formula, space group, case, experiment, method, remark, result
altaite (lead telluride), -, "(001) surface plane, slab thickness = 9.6 Å", PbTe (Fm-3m): ionisation energy = 5 eV (sum of gap and electron affinity), GGA-PBEsol, -, ionization energy 4.52 eV
Hf2 O6 Ti1, "C222, No. 21", "Ag_{Hf}, 25% Ag-doped", -, PW91+U, -, net spin moment of the cell 1 μB; largest spin moment on one atom 0.193 μB
Ge2 Pd6 Si1, "P6̄, No. 174", "Ga_{Ge} (3-fold site), 25% Ga-doped", -, GGA-PBEsol, -, density of states within about 0.4 eV of the Fermi level 0.270 states/eV per atom
Li1 O2 Ti1, "P4/mmm, No. 123", "H_{O} (next to 4 Li and 2 Ti), 1 out of 16", -, GGA-PBE, -, lattice constant a 2.965 Å; lattice constant c 4.010 Å; mean distance from the doped site to its 6 nearest neighbours 2.159 Å; change in volume per atom 0.518 %
Al2 Bi1 O6 Sc1, "R3, No. 146", -, -, WC, -, theoretical band gap 2.93 eV
C6 Hf2 In3 Zr1, "P2/m, No. 10", -, -, MS2, -, density of states within about 0.4 eV of the Fermi level 0.409 states/eV per atom
BaSrCl4, P4/mmm, "(101) surface, 4.1 Å film", -, PBEsol+D3, -, surface energy 0.33 J/m2
AlBN2, P3m1, under -1% of biaxial strain in the (0001) plane, -, GGA-PBE, -, theoretical widest gap near the Fermi level 4.060 eV; theoretical gap between filled and empty levels 4.060 eV
(101) rutile germanium dioxide surface, -, slab thickness = 7.3 Å, -, HSE06@PBE, -, ionization energy 8.60 eV
zirconium nitride, "P6₃/mmc, No. 194", "Oᵢ⁰, calculated in a cell of 36 atoms", -, GGA-PBEsol, -, density of states within about 0.4 eV of the Fermi level 0.268 states/eV per atom
alpha-silicon nitride, -, "C_{N} (site 2 of 4), 1 out of 16", -, PBEsol+D3(BJ), doubtful, net spin moment of the cell 0.500 μB; largest spin moment on one atom 0.331 μB
Co4 Nb1 Ti1, "F4̄3m, No. 216", "Co_{Ti}⁰, calculated in a cell of 24 atoms", -, r²SCAN, -, density of states within about 0.4 eV of the Fermi level 1.229 states/eV per atom; spin polarisation near the Fermi level -15.74 %; largest spin moment on one atom 1.750 μB
Al2 Ga3 In1 P6, "Cm, No. 8", -, -, GFN1-xTB (tight binding), -, volume 22.5 Å³/atom
rock-salt HfN, Fm-3m, -, "Poisson's ratio = 0.28 (sound velocity), Debye temperature = 421 K (calorimetric)", LDA, -, Poisson's ratio (Hill average) 0.259; longitudinal speed of sound in a polycrystal 6.172 km/s; transverse speed of sound in a polycrystal 3.518 km/s; elastic Debye temperature 521.5 K
Ge3 Ir4 Si1, "R3, No. 146", "Ir_{Ge}⁰, calculated in a cell of 32 atoms", -, r²SCAN, -, mean outward shift of the defect site's first shell of neighbours -0.025 Å; largest shift of a host atom 0.600 Å
Cd1 Hg6 Se2 Te5, "R3m, No. 160", -, -, GGA-PBEsol, -, energy of formation -0.20 eV/atom
Sb2SSeTe, R3m, "sheet, 3 layers", -, r2SCAN+rVV10, doubtful, electron affinity 5.37 eV
Mo1 S3 Se1 W1, "P3m1, No. 156", "W_{Mo}⁰ (next to 6 S), 36-atom supercell, elemental reference states", -, PBE+D3(BJ), -, defect formation energy 0.16 eV
W2MoS4Se2, -, sheet, -, r²SCAN, -, lattice constant a 3.230 Å; lattice constant b 16.76 Å; mean distance to the nearest neighbour 2.431 Å; height between the outermost atoms 3.357 Å; mean distance from S to its 3 nearest neighbours 2.411 Å
Cd4 Hg4 S3 Se4 Te1, "R3m, No. 160", -, -, PBE+D3, doubtful: it includes the strain energy of another functional's geometry, energy of mixing from CdHgSSe and CdHgTeSe in the R3m structure 6.769 meV/atom
bcc gold, -, -, "Au (Fm-3m): volume = 16.88 Å³/atom (293 K, diffraction)", EAM (force field), -, volume 17.0 Å³/atom
Al3 As2 Ga2 P1 Sb2, "Cm, No. 8", -, -, GGA-PBE, -, mean electron mass 0.07 m_e
C2 Mo1 Si1, "P3m1, No. 156", "P_{C} (next to 4 Mo), 1 out of 16", -, LDA, -, lattice constant a 3.071 Å; lattice constant c 11.20 Å; mean distance from the doped site to its 4 nearest neighbours 2.295 Å; change in volume per atom 1.908 %
corundum-type indium oxide, -, "Si_{In}, 1 out of 12", "undoped In2O3 (corundum type, R-3c): band gap = 3.0 eV (approximate)", GGA-PBE, -, theoretical widest gap near the Fermi level 1.002 eV; theoretical gap between filled and empty levels 0.000 eV
(001) magnesium tantalate surface, "P4₂/mnm, No. 136", slab thickness = 13.8 Å, -, GGA-PBE, -, ionization energy 7.28 eV
MoSi2-type Hf2Cu, I4/mmm, "(100) surface, 4.7 Å film", -, GGA-PBE, -, work function 3.60 eV
Ge3 S1 Se2 Sn3 Te3, "Cm, No. 8", -, -, GGA-PBEsol, -, density 6.107 g/cm³; mean distance to the nearest neighbour 2.805 Å; lattice constant a 7.199 Å; lattice constant b 12.47 Å; lattice constant c 7.351 Å; β of the conventional cell 109.1 °
Ge1 Se1 Sn1 Te1, "Cm, No. 8", -, -, GGA-PBE, -, energy of formation -0.27 eV/atom
Cl2 I1 Li3, "I4/mmm, No. 139", -, -, WC, -, hole mass (harmonic mean over directions) 0.618 m_e
nickel orthosilicate, "Fd3̄m, No. 227", -, "Ni2SiO4 (Pnma): ordered moment = 2.03 μB (for Ni, 2 K, neutron powder diffraction)", LDA, -, largest spin moment on one atom 1.531 μB
D019 Mg₃Sn, -, -, -, r²SCAN, -, volume 22.1 Å³/atom
BaTaS3, P63/mmc, "Nb substituting for Ta, 25% Nb", -, r²SCAN, doubtful, density of states within about 0.4 eV of the Fermi level 0.237 states/eV per atom